DFT results

With r2SCAN+rVV10, we obtain for Cu2CdSnTe2Se2 [C2] a mean atomic volume of 26.9 A^3/atom.
Calculations on Mg2FeH6 [Fm-3m] with r2SCAN yield a mean atomic volume of 7.1 A^3/atom. Experiment gives it a volume of 7.38 Å³/atom (diffraction).